compound & space group & method & remark & result & experiment \\
\hline
cubic V-Fe-Co compound VFe3Co4 & Im-3m, cubic & DFT (r2SCAN) & - & largest atomic moment 3.10 μB; magnetisation 2.04 T; size of the spin polarisation at Fermi level 30 %; lead of parallel spins over the best other order 14 meV per magnetic atom & - \\
MnCoSn4 & I422 & DFT (r2SCAN) & - & largest atomic moment 3.29 μB; magnetisation 0.00 T; size of the spin polarisation at Fermi level 0.00 %; lead of parallel spins over the best other order -55 meV per magnetic atom & - \\
quaternary Heusler MnFeCoSi & - & DFT (r2SCAN) & - & largest atomic moment 2.82 μB; magnetisation 1.08 T; size of the spin polarisation at Fermi level 98 %; lead of parallel spins over the best other order 59 meV per magnetic atom & ordered moment = 2.22 μB (polycrystal, for Mn, 295 K, XMCD sum rules), saturation moment per atom = 1.012 μB (5 K, SQUID magnetometry) \\
monoclinic Ca4EuO(BO3)3 & Cm, monoclinic & DFT (r2SCAN) & the magnetic order is undecided & largest atomic moment 5.93 μB; magnetisation 0.31 T; lead of parallel spins over the best other order 0.0 meV per magnetic atom & - \\
MnFe6Ga6 & Immm & DFT (r2SCAN) & - & largest atomic moment 3.86 μB; magnetisation 1.11 T; size of the spin polarisation at Fermi level 37 %; lead of parallel spins over the best other order 54 meV per magnetic atom & - \\
orthorhombic technetium antimonide (TcSb2) & Pnnm, orthorhombic & DFT-PBEsol & - & largest atomic moment 0.52 μB; magnetisation 0.12 T; size of the spin polarisation at Fermi level 15 %; lead of parallel spins over the best other order 14 meV per magnetic atom & - \\
orthorhombic manganese cobalt arsenide (Mn3CoAs3) & Pnma, orthorhombic & DFT (r2SCAN) & - & largest atomic moment 3.79 μB; magnetisation 1.28 T; size of the spin polarisation at Fermi level 4 %; lead of parallel spins over the best other order 53 meV per magnetic atom & - \\
2H-VSe2 & P63/mmc & optB86b-vdW & the magnetic order is undecided & largest atomic moment 0.82 μB; magnetisation 0.17 T; size of the spin polarisation at Fermi level 34 %; lead of parallel spins over the best other order 0.0 meV per magnetic atom & - \\
orthorhombic Co-Au-Ga compound Co3AuGa2 & Pmma, orthorhombic & DFT (r2SCAN) & the magnetic order is undecided & largest atomic moment 1.72 μB; magnetisation 0.70 T; size of the spin polarisation at Fermi level 51 %; lead of parallel spins over the best other order 3 meV per magnetic atom & - \\
monoclinic rubidium gadolinium scandium oxide (Rb2GdScO4) & P2/m, monoclinic & r2SCAN+rVV10 & - & largest atomic moment 6.85 μB; magnetisation 0.00 T; lead of parallel spins over the best other order -1.9 meV per magnetic atom & - \\
tetragonal tantalum fluoride (TaF4) & I4/mmm, tetragonal & r2SCAN+D4 & - & largest atomic moment 0.34 μB; magnetisation 0.00 T; lead of parallel spins over the best other order -118 meV per magnetic atom & - \\
tetragonal manganese rhodium antimonide (Mn2Rh2Sb) & P4/nmm, tetragonal & DFT-PBEsol & - & largest atomic moment 3.53 μB; magnetisation 0.00 T; size of the spin polarisation at Fermi level 0.00 %; lead of parallel spins over the best other order -115 meV per magnetic atom & - \\
orthorhombic Ba4La2Fe3CrO12F2 & Pmma, orthorhombic & r2SCAN+U & - & largest atomic moment 3.92 μB; magnetisation 0.00 T & - \\
trigonal Sc-Ru-Rh-Al compound Sc2Ru5RhAl4 & P-3m1, trigonal & SCAN & the magnetic order is undecided & largest atomic moment 0.12 μB; magnetisation 0.02 T; size of the spin polarisation at Fermi level 11 %; lead of parallel spins over the best other order -1 meV per magnetic atom & - \\
Sr16Co7AuMo8O48 & P-1 & r2SCAN+U & the magnetic order is undecided & largest atomic moment 2.62 μB; magnetisation 0.09 T; lead of parallel spins over the best other order -12 meV per magnetic atom & - \\
GdSc15O24 & R-3 & DFT (r2SCAN) & the magnetic order is undecided & largest atomic moment 6.83 μB; magnetisation 0.17 T; lead of parallel spins over the best other order 0.0 meV per magnetic atom & - \\
FeSi & C2/m & DFT (r2SCAN) & - & largest atomic moment 1.86 μB; magnetisation 0.70 T; size of the spin polarisation at Fermi level 15 %; lead of parallel spins over the best other order 13 meV per magnetic atom & FeSi (phase not stated): saturation moment per atom = 0.1 μB (5 K, disordered alloy, per Fe atom, magnetisation measurements) \\
Gd3RuO7 & Cmcm & r2SCAN+rVV10 & the magnetic order is undecided & largest atomic moment 6.87 μB; magnetisation 0.33 T; lead of parallel spins over the best other order -8 meV per magnetic atom & - \\
monoclinic yttrium nitride (Y6N7) & Cm, monoclinic & DFT (r2SCAN) & the magnetic order is undecided & largest atomic moment 0.22 μB; magnetisation 0.06 T; size of the spin polarisation at Fermi level 72 %; lead of parallel spins over the best other order 0.1 meV per magnetic atom & - \\
C15 CaNi2 & Fd-3m, cubic & DFT (r2SCAN) & the magnetic order is undecided & largest atomic moment 0.25 μB; magnetisation 0.10 T; size of the spin polarisation at Fermi level 16 %; lead of parallel spins over the best other order 3 meV per magnetic atom & - \\
cubic Np-Al compound NpAl3 & Pm-3m, cubic & DFT (r2SCAN) & - & largest atomic moment 3.54 μB; magnetisation 0.00 T; size of the spin polarisation at Fermi level 0.00 %; lead of parallel spins over the best other order -125 meV per magnetic atom & ordered moment = 1.3 μB (polycrystal, for Np, neutron diffraction and 237Np Mössbauer spectroscopy) \\
cubic U-Co-Ga compound UCo15Ga16 & Fm-3m, cubic & DFT (r2SCAN) & the magnetic order is undecided & largest atomic moment 1.63 μB; magnetisation 0.26 T; size of the spin polarisation at Fermi level 28 % & - \\
K2La3Co8Ge8 & I4/mmm & r2SCAN+rVV10 & - & largest atomic moment 1.29 μB; magnetisation 0.00 T; size of the spin polarisation at Fermi level 0.00 %; lead of parallel spins over the best other order -34 meV per magnetic atom & - \\
NaFeO2 & Pmmn & r2SCAN+U+rVV10 & - & largest atomic moment 3.91 μB; magnetisation 0.00 T; lead of parallel spins over the best other order -59.8 meV per magnetic atom & NaFeO2 (R-3m): saturation moment per atom = 1.25 μB (in a saturating field, pulsed-field magnetization to 25 T); NaFeO2 (β, Pna21): ordered moment = 4.2 μB (for Fe, 290 K) \\